With GGA-PBEsol, we obtain for LiMgPtBi (#216) a DOS near E_F (about ±0.2 eV) of 0.216 states/eV per atom, an average Fermi velocity of 6.358 10⁵ m/s, a G_H of 23.45 GPa, an aggregate Young's modulus Y (VRH) of 64.25 GPa, a C11 of 97.08 GPa and a C12 of 74.96 GPa.
Calculations on ZrRuRhGa (F-43m) (+1.12% shear strain between [110] and [001]) with r²SCAN (remark: without LO-TO splitting) yield a highest phonon wavenumber at q = 0 (without LO–TO splitting) of 219 cm⁻¹.
With r²SCAN, we obtain for KRbAl2Te4 (P2/m) a volumetric mass density of 3.823 g/cc, a mean nearest-neighbour (NN) spacing of 2.893 angstrom, an a-axis lattice constant of 6.308 angstrom, a length of lattice vector b of 6.586 angstrom, a length of lattice vector c of 7.806 angstrom and a lattice angle β of the conventional cell of 112.7 °.
With GGA-PBEsol, we obtain for Cs2SiAs2 (Ibam) a volume per atom of 34.7 Å³ per atom. As measured, it has a volume of 35.06 Å³/atom (diffraction).
Calculations on CoNiSn4 (R-3m) with HSE yield a calculated band gap E_g of 0.00 eV.
Calculations on Ge3Al5 (Cmmm) with GGA-PBEsol yield a volume per atom of 16.9 Å³ per atom.
Calculations on Mg2Pd3Sb (#164) (-2.4% biaxial strain in the (0001) plane) with OFR2 yield a volume per atom of 15.9 Å³ per atom.
With r²SCAN+rVV10, we obtain for ScTa2Fe3 (#123) a DOS near E_F (about ±0.4 eV) of 0.590 states/eV per atom, a spin polarization P close to the Fermi level of 45.42 % and a highest spin magnetic moment among all atomic sites of 1.298 μ_B.
Calculations on Ni2SnPbO6 (R3) with HISS yield a volume per atom of 11.3 Å³ per atom.
With PBEsol+SOC, we obtain for Ti2CuPd5 (I4/mmm) a DOS near E_F (about ±0.2 eV) of 1.051 states/eV per atom, a highest spin magnetic moment among all atomic sites of 0.432 μ_B and a max. abs. orbital moment on a single atom of 0.004 μ_B.
With GGA-PBEsol, we obtain for Li3YSc2S3Te3 (P31m) (-1.6% biaxial strain in the (10-10) plane) a volume per atom of 23.5 Å³ per atom.
With HSE, we obtain for wurtzstannite Cu2HgGeS4 a calculated band gap E_g of 1.25 eV. Experiment gives Cu2HgGeS4 (Pmn21) a band gap of 1.6 eV (high-temperature orthorhombic).
Calculations on ZrNi2Si2 (#139) with PET-OMat-S (machine-learned potential) (remark: without LO-TO splitting) yield a highest phonon wavenumber at q = 0 (without LO–TO splitting) of 485 cm⁻¹.
Calculations on Na2FeO2 (#164) with r²SCAN (remark: not the ground state; without LO-TO splitting) yield a highest phonon wavenumber at q = 0 (without LO–TO splitting) of 480 cm⁻¹.
Calculations on BeCdGeTe4 (#82) with PET-MAD-S 1.6 (machine-learned potential) yield a C44 of 28.21 GPa, a Hill-averaged Poisson ratio of 0.261, a v_L (polycrystal) of 3.280 km/s, a v_t (polycrystal) of 1.864 km/s and a θ_D^el of 197.4 K.
Calculations on ZnAg2SiTe4 (#121) with GGA-PBEsol yield a ΔE_f of -0.10 eV/atom.
With DFT-LDA, we obtain for fluorite-type platinum dialuminide (#225) (-2.4% uniaxial strain along [001]) a DOS near E_F (about ±0.2 eV) of 0.389 states/eV per atom, an average Fermi velocity of 9.915 10⁵ m/s, an E(ε) − E(0) of 3.130 meV atom⁻¹ and a uniaxial stress σ (positive in tension) of -2.509 GPa.
Calculations on WGa2 (Cmcm) with GGA-PBEsol (remark: without LO-TO splitting) yield a highest phonon wavenumber at q = 0 (without LO–TO splitting) of 278 cm⁻¹.
Calculations on RuSi (P21/c) (on the lattice of CoSi) with HSE12s yield a DOS near E_F (about ±0.2 eV) of 0.225 states/eV per atom.
With HSE, we obtain for Sr2AuCu (#38) a DOS near E_F (about ±0.2 eV) of 0.450 states/eV per atom and an average Fermi velocity of 5.932 10⁵ m/s.
With GGA-PBEsol, we obtain for HfZr2TiO8 (#6) (+2% biaxial strain in the (001) plane) (remark: without LO-TO splitting) a highest phonon wavenumber at q = 0 (without LO–TO splitting) of 948 cm⁻¹.
With GGA-PBEsol, we obtain for tetragonal silicon disulfide (#122) (+0.75% uniaxial strain along [110]) an E(ε) − E(0) of 0.095 meV atom⁻¹ and a uniaxial stress σ (positive in tension) of 0.192 GPa.
With GGA-PBEsol, we obtain for BaGaBi (#156) a ΔE_f of -0.64 eV/atom.
With HSEsol, we obtain for Ti2CuGe (#123) (-1% biaxial strain in the (001) plane) a lowest zone-center optical phonon frequency (negative if imaginary) of 135.3 cm⁻¹.
With r²SCAN, we obtain for MgZn5Te6 (#156) (-1.6% biaxial strain in the (10-10) plane) an E(ε) − E(0) of 4.224 meV atom⁻¹ and an average in-plane normal stress (+ tensile, − compressive) of -1.456 GPa.
Calculations on C54 titanium digermanide with r²SCAN+SOC yield a DOS near E_F (about ±0.2 eV) of 0.333 states/eV per atom.
Calculations on γ-TeO2 (P212121) (+1.5% shear strain between [010] and [001]) with GGA-PBEsol yield a lowest zone-center optical phonon frequency (negative if imaginary) of 56.36 cm⁻¹, an ε_∞ (isotropic average) of 5.434 and a zero-frequency electronic refractive index (directional average) of 2.331. As measured, unstrained TeO2 (P41212) has a refractive index of 2.26 (at 633 nm). As measured, unstrained TeO2 (alpha, tetragonal paratellurite, P41212) has an electronic permittivity of 5.38 (single crystal, along c, 300 K, FT-IR reflectance).
With r²SCAN+SOC, we obtain for Cu2Ag (#63) a DOS near E_F (about ±0.2 eV) of 0.307 states/eV per atom.
With rev-vdW-DF2, we obtain for Hf3MoN4 (#25) (remark: doubtful: it includes the strain energy of another functional's geometry) a ΔE_f of -1.66 eV/atom.
Calculations on In4Al3Sb6As (R3m) with DFT-LDA yield a volume per atom of 30.5 Å³ per atom.
With BLYP, we obtain for NiPtF6 (R-3) a net magnetization of 0.25 μ_B/atom. As measured, NiPtF6 (R-3) has a saturation moment per atom of 0.136 μB (LiSbF6 type, 4.2 K, magnetization vs 1/H).
Calculations on TiWCoCu (Pmmm) (+1% uniaxial strain along [001]) with GGA-PBEsol yield a DOS near E_F (about ±0.2 eV) of 0.877 states/eV per atom, an average Fermi velocity of 3.817 10⁵ m/s, an E(ε) − E(0) of 0.471 meV atom⁻¹ and a uniaxial stress σ (positive in tension) of 1.466 GPa.